At the vdW-DF3-opt2 level, Pb$_2$Sn$_2$S$_3$Te (Amm2) shows a heat of formation of -0.52 eV per atom.
According to PET-OMat-S (machine-learned potential), MgCd$_3$S$_2$Se$_2$ (R3m) (external pressure of 3 GPa) has an atomic volume of 25.8 Å3/atom.
According to hybrid DFT (HSE06), Ga2Al3P5 (R3m) (at 1 GPa) has a calculated E$_{gap}$ of 2.17 eV.
At the DFT (PBEsol) level, MgInBr$_2$Cl (P4/mmm) shows an average ε$_∞$ of 4.596, a static refractive index n(0) averaged over directions of 2.144 and a signed birefringence (n$_ε$ − n$_ω$) of 0.028.
According to r2SCAN+rVV10, Mg$_3$ZnTe$_4$ (I$\bar{4}$2m) has a heat of formation of -0.89 eV per atom.
According to DFT (PBEsol), Ca3ZnAl3Ga2 (P-62m) has a lowest Γ-point phonon frequency excluding acoustic modes (imaginary reported as negative) of 113.9 1/cm, a phonon-limited basal-plane resistivity at 300 K of 46.27 μΩ-cm, a phonon resistivity ρ$_{ph}$ parallel to c at T = 300 K of 23.92 μΩ-cm, a λ of 0.334 and an electron mean free path λ (300 K) of 6.987 nm.
According to PET-OMAD-S (machine-learned potential), BiCuSeO (P4/nmm) (+1.5% biaxial strain parallel to (001)) has an elastic strain energy of 3.088 meV per atom and a half-trace of the in-plane stress tensor (compression negative) of 1.855 GPa.
According to RS-DDH, ScAlN$_2$ (I4$_1$/amd) (external pressure of 12 GPa) has a calculated minimum direct band gap of 1.991 eV.
At the DFT (r2SCAN) level, Ba$_4$Zn$_3$AgGe$_4$ (I$\bar{4}$2m) (remark: without LO-TO splitting) shows a maximum zone-center phonon frequency (no LO-TO splitting) of 166 1/cm.
According to DFT (PBEsol), Pb$_2$GeSi$_7$ (Imm2) has a bulk modulus B$_0$ of 70 GPa.
According to PET-MAD-S 1.6 (machine-learned potential), Hf4AgZnN2 (P-6m2) has a Voigt–Reuss–Hill shear modulus of 63.53 GPa, a Young's modulus E in the Hill approximation of 165.2 GPa, a stiffness matrix element C11 of 257.1 GPa, a stiffness matrix element C12 of 78.08 GPa, a stiffness matrix element C13 of 91.27 GPa and a stiffness matrix element C33 of 206.2 GPa.
At the DFT (r2SCAN) level, LaAuGe (P$\bar{6}$m2) shows an in-plane ρ$_0$ × λ (⊥ c) of 27.91 10⁻¹⁶ Ω m² and a ρλ along the c-axis of 18.78 10⁻¹⁶ Ω m².
At the hybrid DFT (HSE06) level, RbNa$_2$P (Pmmn) shows an electron effective mass m* of 0.15 m₀.
According to vdW-DF-cx, Sc$_2$Cu$_2$C (R$\bar{3}$m) has a DOS within ~0.2 eV of E$_F$ of 0.426 states/eV per atom.
At the hybrid DFT (HSE06) level, trigonal LiNbO$_3$ (+2% biaxial strain parallel to (0001)) shows a calculated minimum direct band gap of 5.035 eV. As measured, unstrained LiNbO3 (R3c) has a smallest direct gap of 4.12 eV (optical absorption).
At the hybrid DFT (HSE06) level, Fe$_2$PdPtNi$_4$B$_4$ (Amm2) shows a magnetic moment per atom of 0.52 μB/atom.
At the hybrid DFT (HSE06) level, MgTiCuZn (F$\bar{4}$3m) (external pressure of 10 GPa) shows an atomic volume of 14.1 Å3/atom.
At the rev-vdW-DF2 level, ScNiSn (F$\bar{4}$3m) (remark: without LO-TO splitting) shows a maximum zone-center phonon frequency (no LO-TO splitting) of 224 1/cm.
According to hybrid DFT (HSE06), SrMoF$_6$ (I4/m) (uniaxially strained by +1% along [110]) has a magnetic moment per atom of 0.25 μB/atom.
At the DFT (PBEsol) level, GaAl$_2$P$_2$Sb (I$\bar{4}$m2) shows a harmonic mean of the directional hole effective masses of 0.224 m₀, a Voigt–Reuss–Hill shear modulus of 39.65 GPa, a Young's modulus E in the Hill approximation of 100.6 GPa, a stiffness matrix element C11 of 134.3 GPa and a stiffness matrix element C12 of 28.96 GPa.
According to DFT (PBEsol), YZnAsO (R$\bar{3}$m) (at the lattice parameters of YZnPO) has a calculated E$_{gap}$ of 0.73 eV. When unstrained YZnAsO (P4/nmm) is measured, the band gap is 1.9 eV (optical).
At the DFT (PBEsol) level, WMoNiAl (F$\bar{4}$3m) shows a bulk modulus B$_0$ of 226 GPa.
At the PBEsol+D3(BJ) level, InGa3P2Sb2 (Pm) shows a DOS within ~0.2 eV of E$_F$ of 0.043 states/eV per atom.
According to LAK, Pd$_2$CuSn (Fmmm) has a DOS within ~0.4 eV of E$_F$ of 0.369 states/eV per atom.
At the DFT (PBEsol) level, Mg$_2$Y$_2$LuIn (P$\bar{3}$m1) (+1.5% biaxial strain parallel to (0001)) shows a DOS within ~0.2 eV of E$_F$ of 0.840 states/eV per atom, an elastic strain energy of 4.855 meV per atom and a half-trace of the in-plane stress tensor (compression negative) of 1.973 GPa.
At the DFT (r2SCAN) level, CSi$_4$ (C2/m) shows an atomic volume of 15.7 Å3/atom.
At the DFT (PBEsol) level, La$_4$Ru$_4$Si$_3$Ge (I4mm) (external pressure of 0.5 GPa) (remark: without LO-TO splitting) shows a maximum zone-center phonon frequency (no LO-TO splitting) of 358 1/cm.
At the DFT-LDA level, CsScCdBr$_6$ (P312) shows a calculated minimum direct band gap of 2.856 eV.
At the DFT (PBEsol) level, InGaAl3N5 (R3m) shows a heat of formation of -0.91 eV per atom.
According to DFT (PBEsol), NaPtPS4 (I4/mcm) (at 0.5 GPa) (remark: without LO-TO splitting) has a maximum zone-center phonon frequency (no LO-TO splitting) of 572 1/cm.
At the DFT (PBEsol) level, Ca$_3$SbBr$_3$ (Pm$\bar{3}$m) shows a harmonic mean of the directional hole effective masses of 0.307 m₀, a Voigt–Reuss–Hill shear modulus of 20.90 GPa, a Young's modulus E in the Hill approximation of 51.81 GPa, a stiffness matrix element C11 of 79.80 GPa, a stiffness matrix element C12 of 9.88 GPa and a stiffness matrix element C44 of 14.61 GPa.
According to hybrid DFT (HSE06), NiSn4 (I4/mmm) (-2.4% biaxial strain in the (001) plane) (remark: without LO-TO splitting) has a maximum zone-center phonon frequency (no LO-TO splitting) of 185 1/cm.